Calculated properties

At the PBEsol level, Si2GeSn [Pmm2] (ε_biax = +1.5% in the (001) plane) shows a mean atomic volume of 24 Å3/atom.
At the PBE level, NiRuCu2 [I4/mmm] shows an enthalpy of formation of 0.3 eV/atom.
Measurements on MgAgSb (I-4c2) find a volume of 22.27 Å³/atom (diffraction). At the r2SCAN level, magnesium silver antimonide [F-43m] shows a mean atomic volume of 23 Å3/atom.
According to r2SCAN, rhombohedral aluminum carbide (at p = 4 GPa) has a calculated smallest valence-to-conduction band gap at the same k-point of 2.378 eV.